First-principles data

PET-OMat-S (machine-learned potential) predicts that HfZrTi2Si4 (space group Pm) has an arithmetic mean of the Voigt and Reuss shear moduli of 90.43 GPa and a Young's modulus (Voigt–Reuss–Hill average) of 224.6 GPa.

HSE06 predicts that zincblende CdTe (space group F-43m, No. 216) has a computed band gap E_g of 1.4 eV. Experimentally, CdTe (F-43m) has a band gap of 1.44 eV (cubic, direct).

rSCAN predicts that a (11-20)-oriented β-CuCl surface (9.3 Å thick) has a computed band gap E_g of 1.7 eV. Experiment gives bulk CuCl (F-43m) a band gap of 3.4 eV (direct).

PBEsol gives Sb replacing Ge in ordered Sn0.5Ge0.5 (space group P-3m1, No. 164) (site fraction 1/18) a DOS near E_F (about ±0.4 eV) of 0.268 states/eV per atom.

PET-MAD-S 1.6 (machine-learned potential) gives the (010) surface of Ti3MoN2 (space group Imm2) (4.1 Å film) a surface energy per unit area of 2.1 J/m^2.

PBE+D3 predicts that ordered In0.4Al0.6Sb (space group Cm, No. 8) has a computed widest gap in the density of states around E_F of 0.449 eV and a computed HOMO-LUMO energy gap ΔE_HL of 0.449 eV.

HSE06 gives the (10-10) surface of w-BN (space group P63mc) (8.8 Å film) a computed band gap E_g of 5.2 eV. When bulk BN (hexagonal, P63/mmc) is measured, the band gap is 5.95 eV (single crystal, direct).

MACE-MPA-0 (machine-learned potential) gives ordered Sn0.5Si0.5O2 (space group I-4, No. 82) a mean atomic volume of 19 Å^3/atom.

r2SCAN gives a (0001)-oriented surface of platinum bismuth antimonide Pt2Bi3Sb (space group R-3, No. 148) (4.0 Å thick) a vacuum work function of 3.9 eV.

MACE-MPA-0+D3(BJ) (machine-learned potential) gives Ga replacing Si in ZrSiC2 (space group R3m, No. 160) (site fraction 1/7) a substitution energy of 0.5 eV.

r²SCAN+D3(BJ) predicts that Al replacing Ge in BaGeF6 (space group R-3m, No. 166) (+1.6% (0001) epitaxial strain, dopant fraction 1/4) has a total magnetization of the cell of 1 μB and a maximum local spin moment of 0.144 μB.

MACE-MPA-0 (machine-learned potential) gives TaNb3P4 (space group C2) a ΔE_f of -0.9 eV per atom.

PBEsol+D3(BJ) predicts that a two-dimensional crystal of gold gallium sulfide AuGaS2 (space group R3m, No. 160) (4-layer stack) has a computed band gap E_g of 0.0 eV.

LDA gives a two-dimensional crystal of Sb2Te3 (space group R-3m, No. 166) (1-layer-thick film) an ionisation energy of 5.1 eV.

TPSS predicts that a (10-10)-oriented ordered Ge0.75Si0.25 surface (space group P63mc, No. 186) (film thickness: 13.7 Å, termination: H) has a computed band gap E_g of 0.7 eV.

PBEsol gives a (101)-oriented surface of tungsten boride W2B (space group I4/mcm, No. 140) (7.2 Å thick) a computed band gap E_g of 0.0 eV. When bulk W2B (I4/mcm) is measured, the band gap is 0 eV (a metal, no gap).

LDA predicts that a (100)-oriented intermetallic Fe2Ni3 surface (space group C2/m, No. 12) (7.1 Å thick) has a DOS near E_F (about ±0.2 eV) of 1.129 states/eV per atom, an electron spin polarization in an energy window around E_F of -53.82 % and a maximum local spin moment of 2.735 μB.

LDA predicts that Al replacing Be in alpha-quartz BeF2 (space group P3121, No. 152) (site fraction 1/9) has a total magnetization of the cell of 1 μB and a maximum local spin moment of 0.195 μB.

r²SCAN+D3(BJ) predicts that InGaS2 (space group P-3m1) has a mean atomic volume of 24 Å^3/atom.

r2SCAN gives the (11-20) surface of WMoC2 (space group P-6m2) (8.7 Å film) an average nearest-neighbor distance ⟨d_NN⟩ of 2.129 Å, a z_max − z_min of the slab's atomic positions of 7.111 Å and a shortest nearest-neighbor distance of 2.031 Å.

PBEsol predicts that a neutral Sb monovacancy in C1b NiMnSb (supercell size: 24 atoms) has a DOS near E_F (about ±0.4 eV) of 0.417 states/eV per atom, an electron spin polarization in an energy window around E_F of 30.12 %, a total magnetization of the cell of 31.78 μB and a maximum local spin moment of 3.708 μB.

PBE gives a (11-20)-oriented surface of cesium lutetium sulfide CsLuS2 (space group R-3m, No. 166) (8.1 Å thick) an electron affinity (EA) of 1.7 eV.

CHGNet 0.3.0 (machine-learned potential) predicts that BaSrTi2O6 (space group Fm-3m) has a mean atomic volume of 13 Å^3/atom.

PBEsol gives a (110)-oriented rocksalt PbSe surface (space group Fm-3m, No. 225) (13.1 Å thick) an ionisation energy of 4.7 eV.